compound & symmetry & system & measured & method & remark & result \\
\hline
SnSb2Se2Te2 & R-3m & -0.8% (0001) biaxial strain & - & r2SCAN & - & cell length a 4.224 Å; c 38.68 Å; mass density 6.464 g/cm3; average nearest-neighbor distance 2.963 Å; distance from antimony to the closest atom in its first coordination shell 2.990 Å; largest Sb–ligand distance in the first coordination shell 3.212 Å \\
MnFePt & Fmm2 & - & - & PBE & - & cell length a 3.792 Å; unit cell dimension b 3.830 Å; c 10.78 Å; mass density 12.98 g/cm3; average nearest-neighbor distance 2.559 Å; distance from iron to the closest atom in its first coordination shell 2.507 Å \\
HfZr2TaSi4 & Pmmm & pressure: 4.5 GPa & - & PBEsol & - & cell length a 3.754 Å; unit cell dimension b 4.589 Å; c 7.574 Å; mass density 8.326 g/cm3; average nearest-neighbor distance 2.651 Å; distance from zirconium to the closest atom in its first coordination shell 2.692 Å \\
BaSrZr2O6 & Amm2 & +0.75% uniaxial deformation along [010] & - & PBEsol & - & cell length a 8.308 Å; unit cell dimension b 5.928 Å; c 5.881 Å; mass density 5.772 g/cm3; average nearest-neighbor distance 2.212 Å; distance from strontium to the closest atom in its first coordination shell 2.703 Å \\
Ta3FeS6 & P6322 & spins alternating (0001) planes & Ta3FeS6 (ordered 2s-NbS2 superstructure, P6322): a = 5.739, c = 12.289 Å (X-ray powder diffraction) & PBE & - & cell length a 5.734 Å; c 11.68 Å; mass density 7.899 g/cm3; average nearest-neighbor distance 2.360 Å \\
BeFeCo2 & P4/mmm & - & - & PBEsol & - & cell length a 3.784 Å; c 2.727 Å; mass density 7.771 g/cm3; average nearest-neighbor distance 2.332 Å \\
NaLaZr2O6 & Fm-3m & - & - & PBE & - & cell length a 8.285 Å; mass density 5.144 g/cm3; average nearest-neighbor distance 2.243 Å \\
TiRu2Al & P4/mmm & +3% uniaxial strain along [001] & - & PBEsol & - & cell length a 2.996 Å; c 6.177 Å; mass density 8.298 g/cm3; average nearest-neighbor distance 2.620 Å; distance from titanium to the closest atom in its first coordination shell 2.625 Å; largest Ti–ligand distance in the first coordination shell 2.625 Å \\
WSTe & P-3m1 & ordering with P-3m1 symmetry, 10% of pairs unlike & - & PBE+D3(BJ) & - & cell length a 3.321 Å; c 12.98 Å; mass density 9.202 g/cm3; average nearest-neighbor distance 2.523 Å \\
HfPtS2Se2 & Pm & -1% uniaxial deformation along [010] & - & PBE+D3(BJ) & - & cell length a 5.811 Å; unit cell dimension b 3.613 Å; c 5.960 Å; mass density 7.905 g/cm3; average nearest-neighbor distance 2.475 Å; distance from hafnium to the closest atom in its first coordination shell 2.483 Å \\
LiNi2FeO4 & P-42_1m & - & - & PBE+U & - & cell length a 7.284 Å; c 3.391 Å \\
Mg5Cd2O7 & I4/mmm & -1.5% (001) biaxial strain & - & PBE & - & cell length a 3.110 Å; c 31.47 Å; mass density 5.001 g/cm3; average nearest-neighbor distance 2.119 Å; distance from cadmium to the closest atom in its first coordination shell 2.199 Å; largest Cd–ligand distance in the first coordination shell 2.391 Å \\
In3GaAl2N6 & Cm & - & - & PBEsol & - & cell length a 17.25 Å; unit cell dimension b 3.320 Å; c 5.458 Å; mass density 5.866 g/cm3; average nearest-neighbor distance 1.960 Å; interaxial angle β in the conventional cell 90.02 degrees \\
fcc Ca & - & pressure: 4 GPa & Ca (Fm-3m) at ambient pressure: density = 1.54 g/cm³ (given as relative density); Ca (fcc, Fm-3m) at ambient pressure: a = 5.57 Å (298 K) & PBE & - & cell length a 5.213 Å; mass density 1.879 g/cm3; average nearest-neighbor distance 3.686 Å; distance from calcium to the closest atom in its first coordination shell 3.686 Å; largest Ca–ligand distance in the first coordination shell 3.686 Å; ΔV/V0 -16.06 % \\
SnGeSe4 & P2/m & -1% uniaxial strain along [001] & - & PBE+D3(BJ) & - & cell length a 5.957 Å; unit cell dimension b 3.730 Å; c 6.401 Å; mass density 5.922 g/cm3; average nearest-neighbor distance 2.611 Å; distance from germanium to the closest atom in its first coordination shell 2.591 Å \\
TaNbC & P-3m1 & - & - & PBE & - & cell length a 3.131 Å; c 9.945 Å; mass density 11.24 g/cm3; average nearest-neighbor distance 2.196 Å; distance from carbon to the closest atom in its first coordination shell 2.192 Å; largest C–ligand distance in the first coordination shell 2.202 Å \\
Ba2OI2 & Cmmm & -2% uniaxial deformation along [010] & - & PBE & - & cell length a 6.248 Å; unit cell dimension b 14.70 Å; c 3.897 Å; mass density 5.053 g/cm3; average nearest-neighbor distance 3.067 Å; distance from barium to the closest atom in its first coordination shell 2.621 Å \\
Pt2ZnCoO4 & P2/m & -3% (100) biaxial strain & - & PBEsol & - & cell length a 5.134 Å; unit cell dimension b 2.741 Å; c 6.051 Å; mass density 11.62 g/cm3; average nearest-neighbor distance 1.899 Å; distance from cobalt to the closest atom in its first coordination shell 1.862 Å \\
RuCoP3 & P-4c2 & - & - & PBE & - & cell length a 5.150 Å; c 10.26 Å \\
Pb3CdSn2Te6 & Amm2 & - & - & PBE & - & cell length a 6.451 Å; unit cell dimension b 6.456 Å; c 19.27 Å; mass density 7.189 g/cm3; average nearest-neighbor distance 3.141 Å; distance from tellurium to the closest atom in its first coordination shell 3.027 Å \\
Fe3Rh2Ge & Fd-3m & - & - & PBE & - & cell length a 11.14 Å \\
TaCl2I2 & Immm & - & a = 7.485 Å (single crystal, 295 K, single-crystal X-ray diffraction, on the paper's own axes) & r²SCAN+D3(BJ) & - & cell length a 7.511 Å; unit cell dimension b 8.206 Å; c 9.848 Å; mass density 5.533 g/cm3; average nearest-neighbor distance 2.522 Å \\
Sn4GeS3Te2 & Cm & +4.5% uniaxial deformation along [010] & - & PBEsol & doubtful & cell length a 7.116 Å; c 16.98 Å; average nearest-neighbor distance 2.843 Å; distance from tellurium to the closest atom in its first coordination shell 2.897 Å; largest Te–ligand distance in the first coordination shell 3.213 Å; mean strain normal to the load axis -1.519 % \\
Cu2CdSnO4 & P-3m1 & +1.2% (0001) biaxial strain & - & PBEsol & - & cell length a 3.452 Å; c 11.39 Å; mass density 5.967 g/cm3; average nearest-neighbor distance 1.900 Å; distance from copper to the closest atom in its first coordination shell 1.752 Å; largest Cu–ligand distance in the first coordination shell 1.845 Å \\